When the (010) surface of FeB4 (space group Pnnm) (5.3 Å film) is calculated with DFT-LDA (remark: doubtful: it includes the strain energy of another functional's geometry), the surface energy γ is 4.3 J m⁻².

When W2V (space group Fmmm) is calculated with MACE-MPA-0 (machine-learned potential), the ΔHf is -0.1 eV/atom.

We ran DFT (PBE) on cubic antiperovskite Sr3NBi and found that its Γ-point frequency of the computational cell's topmost phonon branch is 359.8 1/cm.

We ran PBE+D3(BJ) on a sheet of Nb3Br8 (space group R-3m) (2 layers) and found that its cleaving energy is 0.3 J m⁻².

We ran LDA (VWN) on the CuIr(11-20) surface (space group R-3m) (8.0 Å film) and found that its electronic DOS in a window of about ±0.2 eV centered on the Fermi energy is 1.241 states/eV per atom.

When a neutral Al vacancy in Ga3AlAs4 (space group R3m) (32-atom cell, from the pure elements) is calculated with DFT (PBEsol), the ΔEf is 3.6 eV.

When a (11-20)-oriented surface of nickeline (nickel arsenide) (7.3 Å film) is calculated with vdW-DF-cx, the electronic DOS in a window of about ±0.4 eV centered on the Fermi energy is 0.635 states/eV per atom.

When boron nitride (space group P-6m2) is calculated with revPBE, the calculated smallest direct gap is 4.483 eV. In the lab, BN (hexagonal (layered), P63/mmc) shows a smallest direct gap of 6.42 eV (film, 300 K, photocurrent excitation spectroscopy).